DFT results

NaLaAuBi (F-43m) | SCAN | theoretical direct band gap 0.555 eV
Li2ScTlS2Se2 (P1, no. 1), uniaxial [010] strain of -1.5% | hybrid DFT (HSE06) | theoretical bandgap 2.52 eV
Pb4SSe2Te (Cmmm, no. 65) | DFT-PBEsol | lowest optical phonon frequency at Γ (imaginary shown as negative) 31.15 cm-1
BaCaTe2 (R-3m, no. 166) | rMS-RPBEl | volume 39.3 Å^3/atom
InGa2P3 (I-4m2, no. 119), +1.2% (001) biaxial strain | DFT-PBEsol | theoretical bandgap 1.09 eV
NbAl5 (Amm2, no. 38) | DFT-PBEsol | isotropic aggregate VP 6.333 km/s | transverse sound velocity vt of the polycrystalline aggregate 3.053 km/s | elastic Debye temperature θD 404.2 K
Sc2ZnAl3 (R-3m, no. 166), -0.75% (0001) biaxial strain | DFT (r2SCAN) | lowest optical phonon frequency at Γ (imaginary shown as negative) 130.9 cm-1
NaAgAl2S4 (I-4, no. 82), +1% (001) biaxial strain | DFT (r2SCAN) | volume 22.0 Å^3/atom
Cd2Be2SSe3 (P3m1) | hybrid DFT (HSE06) | theoretical direct band gap 2.123 eV
Sr2STe (P4/mmm, no. 123) | DFT-PBEsol | volume 31.6 Å^3/atom
MnFe2Co3 (P4/mmm, no. 123) | DFT (r2SCAN) | N(E) within ~0.2 eV of EF 0.185 states/eV per atom | spin polarization near EF 56.90 % | maximum site-projected spin moment 3.384 μ_B
rhombohedral BaBiO3 (R-3, no. 148) | DFT (LDA) | volume 16.3 Å^3/atom; vs measured: volume = 16.58 Å³/atom (diffraction)
SrCa5S6 (C2/m, no. 12) | DFT (r2SCAN) | volume 23.9 Å^3/atom
BaCa5Si2O2 (Imm2, no. 44) | DFT-PBEsol | shear modulus (VRH average) 29.52 GPa | Hill-averaged Young's modulus 75.63 GPa | highest Γ-point phonon frequency of the simulation cell 396.9 cm-1 | ΔE_mix vs. Imma Ca3SiO and Imma Ba3SiO 57.91 meV per atom | Hill-averaged Poisson ratio 0.281 | isotropic aggregate VP 5.489 km/s
CdBe3Te4 (Pmm2) | DFT-PBEsol | shear modulus (VRH average) 30.20 GPa | Hill-averaged Young's modulus 76.43 GPa | Hill-averaged Poisson ratio 0.266 | isotropic aggregate VP 4.158 km/s | transverse sound velocity vt of the polycrystalline aggregate 2.350 km/s
L12 MnNi3 (Pm-3m), -1% uniaxial strain along [001] | hybrid DFT (HSE06) | theoretical bandgap 0.00 eV; vs measured: unstrained MnNi3 (ordered fcc, Pm-3m): band gap = 0 eV (metallic, no gap)
Zr2TaC3 (Immm, no. 71) | PET-MAD-S 1.6 (machine-learned potential) | volume 12.4 Å^3/atom
HfPbGe2O8 (Cmmm, no. 65) | DFT (LDA) | directionally averaged hole effective mass (harmonic mean) 1.530 mₑ
SrNbP2O8 (C2/m, no. 12) | DFT (r2SCAN) | ρ_calc 3.765 g/cm³ | mean distance to the closest neighbouring atom 1.655 Å | a 8.222 Å | lattice parameter b 5.319 Å | length of lattice vector c 7.488 Å | interaxial angle β in the conventional cell 93.66 °
LiSrCuCl3F3 (P1) | DFT-PBEsol (remark: not the ground state; doubtful) | highest Γ-point phonon frequency of the simulation cell 402.4 cm-1
Zn2Cd3S2Te3 (Imm2, no. 44) | hybrid DFT (HSE06) | volume 28.6 Å^3/atom
B5P3Sb2 (R3m, no. 160) | DFT (LDA) | enthalpy of formation 0.02 eV per atom
YCo2B2 (Fddd, no. 70) | SevenNet-l3i5 (machine-learned potential) | volume 12.2 Å^3/atom; vs measured: YCo2B2 (I4/mmm): volume = 11.84 Å³/atom (diffraction)
CuSiO3 (Pmma) | B1WC (remark: not the ground state) | maximum site-projected spin moment 0.711 μ_B